1. Mo4 Si3 Ta1(211) slab (space group I4/mcm, no. 140): r2SCAN meta-GGA specific surface energy 2.4 J/m2
2. inverse spinel NiMn2O4 (space group Imma, no. 74): r2SCAN meta-GGA volume per atom 10 Å^3/atom; vs observed: NiMn2O4 (Fd-3m): volume = 10.77 Å³/atom (diffraction)
3. kagome FeSn(0001) slab: RPBE ΔE_H (RPBE) -0.66 eV, ΔE_N (RPBE) -0.26 eV, difference in energy of adsorption (H minus N) at the GGA-RPBE level -0.403 eV
4. Ga1 P1 S1 Zn1 (space group Pmm2, no. 25): derived from a search for surface states (r2SCAN+rVV10) bulk bandgap retention at the surface with a semilocal functional 100 %
5. In1 Sc1 Zr2 (space group I4/mmm, no. 139): DFT (PBEsol) bulk modulus B 91 GPa
6. K2 O2 Pb1 (space group P-1, no. 2): r2SCAN meta-GGA volumetric mass density 4.68 g/cm3, formation energy with respect to competing phases -9 meV per atom, atomisation energy per atom 3.44 eV/atom
7. Ag2ZnSiO4 (space group Pc): r2SCAN meta-GGA volumetric mass density 5.97 g/cm3, formation energy with respect to competing phases 15 meV per atom, atomisation energy per atom 4.51 eV/atom
8. Ba8 Pt5 (space group R-3m, no. 166): r2SCAN meta-GGA bulk modulus B 23 GPa
9. Dy2O3 (space group Ia-3): a search for hops corrected in HSE06 (with a learned potential, which alone relaxed some or all structures) (remark: here with no correction for the supercell's size) E_m(V_O) along the lowest-barrier path (HSE06) 1.00 eV
10. Co9 Si4 Y1 (space group I4/mcm, no. 140): r2SCAN meta-GGA volume per atom 12 Å^3/atom
11. MgZn4Te5 (space group P3m1), In on Mg's site: the study of a defect (r2SCAN+rVV10, against HSE06's band edges) ΔE_f of the defect at midgap under optimal growth conditions for its formation 0.39 eV
12. Nb3V2Ge3 (space group P63/mcm): r2SCAN meta-GGA (remark: the magnetic order is undecided) magnetic moment 0.1 μB per atom
13. Ti2VSi2 (space group P4/mbm): r2SCAN meta-GGA volume per atom 14 Å^3/atom
14. Ti3SiN (space group Cmcm), (130) surface: r2SCAN meta-GGA (remark: on (130), next to Ti) E_a(H2* dissociation, r2SCAN) 0.06 eV, E_TS for H2 dissociation in r2SCAN -0.48 eV
15. Mn3 Ni2 O8(103) slab (space group Pmn2_1, no. 31): r2SCAN+U+rVV10 (remark: may be polar) specific surface energy 1.7 J/m2
16. Mg2GeO4 (space group Fd-3m): r2SCAN+rVV10 depth of the in-gap state of the self-trapped hole 1.83 eV, hole self-trapping energy 0.62 eV
17. B2 Ta3(201) slab (space group P4/mbm, no. 127): RPBE ΔE_C (RPBE) 1.27 eV
18. scheelite SrWO4 (space group I4_1/a, no. 88): HSE06+D3 volume per atom 14 Å^3/atom
19. C1 Hf2 N4 (space group P-3m1, no. 164), start: r²SCAN: GW (G0W0 from r2SCAN) calculated E_g 3.8 eV
20. Mo1 Pb1 Ti2 (space group P4/mmm, no. 123): r2SCAN+rVV10 volume per atom 18 Å^3/atom
21. β-W-type Nb3In(111) slab: r2SCAN meta-GGA specific surface energy 2.0 J/m2
22. In2 Mg1 N2 (space group R-3m, no. 166): r2SCAN meta-GGA volume per atom 15 Å^3/atom
23. Re3Se4Br (space group P21/c): r2SCAN+rVV10 volumetric mass density 7.97 g/cm3, formation energy with respect to competing phases -33 meV per atom, atomisation energy per atom 5.04 eV/atom
24. In6 O13 Ra4 (space group Iba2, no. 45): HSE06 hybrid DFT volume per atom 16 Å^3/atom